{"compound": "CaSiN2", "space_group": "P4/nmm", "method": "DFT (PBEsol)", "remark": "doubtful", "ε∞ (isotropic average)": 6.030, "long-wavelength refractive index n∞ averaged over polarisation directions": 2.455}
{"compound": "Pd2NaCs3H4", "space_group": "Amm2, No. 38", "method": "DFT (PBEsol)", "remark": "doubtful", "ε∞ (isotropic average)": 6.937, "long-wavelength refractive index n∞ averaged over polarisation directions": 2.634}
{"compound": "TlRhNbLi", "space_group": "F-43m, No. 216", "method": "DFT (PBEsol)", "remark": "doubtful", "ε∞ (isotropic average)": 27.35, "long-wavelength refractive index n∞ averaged over polarisation directions": 5.230}
{"compound": "HgMg2S2Te", "space_group": "Cm, No. 8", "method": "DFT (PBEsol)", "remark": "doubtful", "ε∞ (isotropic average)": 6.283, "long-wavelength refractive index n∞ averaged over polarisation directions": 2.507}
{"compound": "BiScPb2O6", "space_group": "Fm-3m, No. 225", "method": "AK13", "ε∞ (isotropic average)": 5.774, "long-wavelength refractive index n∞ averaged over polarisation directions": 2.403, "double refraction (ne − no)": 0.000}
{"compound": "CClN", "space_group": "Imm2", "method": "EV93", "ε∞ (isotropic average)": 2.151, "long-wavelength refractive index n∞ averaged over polarisation directions": 1.467}
{"compound": "Sn2Li4S5O", "space_group": "Cm, No. 8", "method": "DFT (PBEsol)", "remark": "doubtful", "ε∞ (isotropic average)": 5.370, "long-wavelength refractive index n∞ averaged over polarisation directions": 2.317}
{"compound": "In5K7Sb4O16", "space_group": "P2, No. 3", "method": "r2SCAN meta-GGA", "remark": "doubtful", "ε∞ (isotropic average)": 5.359, "long-wavelength refractive index n∞ averaged over polarisation directions": 2.315}
{"compound": "AlP", "space_group": "F-43m, No. 216", "system": "keeping the AlAs lattice", "method": "r2SCAN meta-GGA", "ε∞ (isotropic average)": 7.538, "long-wavelength refractive index n∞ averaged over polarisation directions": 2.745, "double refraction (ne − no)": 0.000, "expt.": "unstrained AlP (F-43m): electronic permittivity 7.54; unstrained AlP (zincblende, F-43m): refractive index 3 (300 K)"}
{"compound": "Ga2MgGeN4", "space_group": "Pmm2, No. 25", "method": "DFT (PBEsol)", "remark": "doubtful", "ε∞ (isotropic average)": 5.862, "long-wavelength refractive index n∞ averaged over polarisation directions": 2.421}
{"compound": "ZnLiNaTe2", "space_group": "I-4m2, No. 119", "method": "DFT (PBEsol)", "remark": "doubtful", "ε∞ (isotropic average)": 7.248, "long-wavelength refractive index n∞ averaged over polarisation directions": 2.692}
{"compound": "C6H22F4N2Sn", "space_group": "P-1, No. 2", "method": "r2SCAN meta-GGA", "ε∞ (isotropic average)": 2.265, "long-wavelength refractive index n∞ averaged over polarisation directions": 1.505}